ZrHfAsP (P-6m2), neutral hafnium antisite on the zirconium site (Hf<sub>Zr</sub>), 32-atom supercell; HSE06; N(E) within ~0.4 eV of E<sub>F</sub>: 0.233 states/eV per atom
V4W (R-3m); r2SCAN; cell volume per atom: 13.8 Å³/atom
Sn<sub>2</sub>Pb<sub>2</sub>SeTe<sub>2</sub>S (Pm); HSE06; calculated band gap: 0.32 eV
NaKGe<sub>2</sub>As<sub>2</sub> (P3m1); PBEsol; incompressibility: 36 GPa
Y<sub>4</sub>SiSe<sub>3</sub> (I4/mmm), neutral silicon vacancy (V<sub>Si</sub>), 32-atom supercell; PBEsol; N(E) within ~0.4 eV of E<sub>F</sub>: 0.406 states/eV per atom
Mg<sub>4</sub>SrGe<sub>3</sub> (P4/mmm), neutral magnesium vacancy (V<sub>Mg</sub>), 32-atom cell, μ<sub>i</sub> = μ<sub>i</sub>(pure element); vdW-DF-cx (remark: doubtful: it includes the strain energy of another functional's geometry); E<sub>form</sub>: 1.06 eV
kaolinite (H<sub>4</sub>Al<sub>2</sub>Si<sub>2</sub>O<sub>9</sub>); r²SCAN+D3(BJ); cell volume per atom: 9.5 Å³/atom; vs experiment: volume 9.67 Å³/atom (2 K, diffraction)
CdHg3Se2Te2 (R3m), (11-20) surface, 8.9 Å film; PBEsol; VBM depth below vacuum: 5.15 eV